Computed values

MgCu2SnTe4 [No. 82], [001] axis strained uniaxially by -1%
functional: PBEsol
cell parameter a: 6.186 Å
unit cell dimension c: 12.20 Å
ρ_calc: 5.554 g/cm^3
average nearest-neighbor distance: 2.606 Å
shortest Sn–X distance (X in the first shell): 2.809 Å
longest Sn bond length in the first coordination shell: 2.809 Å

In3PAs2 [No. 156]
functional: r2SCANh
computed smallest direct gap: 0.837 eV
experiment: In3PAs2 (alloy, F-43m): band gap = 0.7 eV (0 K, transmission edge and photoluminescence)

NbVO5 [Cm], -1.5% biaxial strain in the (001) plane
functional: PBEsol
cell volume per atom: 12.8 Å^3/atom

HfO2 (hafnium oxide) [No. 137]
functional: HSE06@PBE
computed band-gap energy: 6.48 eV
experiment: HfO2 (phase not stated): band gap = 5.6 eV (approximate, gate dielectric)

2H-copper indium oxide, [11-20], [0001] shear strain component = +1.2%
functional: PET-OMAD-S (machine-learned potential)
lowest zone-center optical phonon frequency (negative if imaginary): 28.77 1/cm

ordered Ga0.5Al0.5Sb [No. 156], +2% equibiaxial strain in (11-20)
functional: PBEsol
perpendicular strain ε⊥ along the (11-20) normal: -1.117 %

Sr2ZrNbO6 [No. 123]
functional: PBEsol
cell parameter a: 4.074 Å
unit cell dimension c: 8.164 Å
ρ_calc: 5.581 g/cm^3
average nearest-neighbor distance: 2.193 Å
shortest Zr–X distance (X in the first shell): 2.037 Å
longest Zr bond length in the first coordination shell: 2.084 Å

MnFePtNi5 [Pmmm]
functional: MACE-MPA-0 (machine-learned potential)
incompressibility: 202 GPa

PbGe2C [No. 156]
functional: rev-vdW-DF2
formation energy from the elements: 0.45 eV per atom

HfGeO4 (hafnium germanate) [No. 119]
functional: LDA
incompressibility: 201 GPa
experiment: HfGeO4 (I41/a): bulk modulus = 242 GPa (high-pressure angle-dispersive powder X-ray diffraction)

Ca5OSe4 [No. 139], external pressure of 4 GPa
functional: PBEsol
cell volume per atom: 21.8 Å^3/atom

CaCu5-type lanthanum pentanickel, -0.5% equibiaxial strain in (0001)
functional: PBEsol
cell parameter a: 4.890 Å
unit cell dimension c: 3.933 Å
ρ_calc: 8.817 g/cm^3
average nearest-neighbor distance: 2.488 Å
shortest La–X distance (X in the first shell): 2.823 Å
longest La bond length in the first coordination shell: 3.137 Å
experiment: unstrained LaNi5 (CaCu5 type, P6/mmm): density = 8.27 g/cm³ (calculated from unit cell); unstrained LaNi5 (P6/mmm): a = 5.01 Å (after hydrogenation-dehydrogenation cycling)

Hg2Ge [No. 141]
functional: rev-vdW-DF2
remark: doubtful: it includes the strain energy of another functional's geometry
formation energy from the elements: 0.41 eV per atom

tetragonal zinc fluoride
functional: PBE+D3
cell volume per atom: 11.9 Å^3/atom
experiment: volume = 11.55 Å³/atom (diffraction)

Li (lithium) [No. 229]
functional: LDA
cell volume per atom: 19.2 Å^3/atom
experiment: volume = 21.61 Å³/atom (293 K, diffraction)

ZrTiH2 [Pmmm], +3% uniaxial strain along [010]
functional: AM05
cell volume per atom: 11.4 Å^3/atom